Calculated properties

Zn5Mg2O7 (space group R3m), under 12 GPa pressure
functional: PBEsol
atomic volume: 11.0 Å³/atom

BiTe (space group R-3m)
functional: PET-OMat-S (machine-learned potential)
remark: doubtful: it includes the strain energy of another functional's geometry
formation energy from the elements: -0.04 eV/atom
measured: BiTe (P-3m1): formation enthalpy = -34 kJ/mol (298 K, EMF of concentration cells)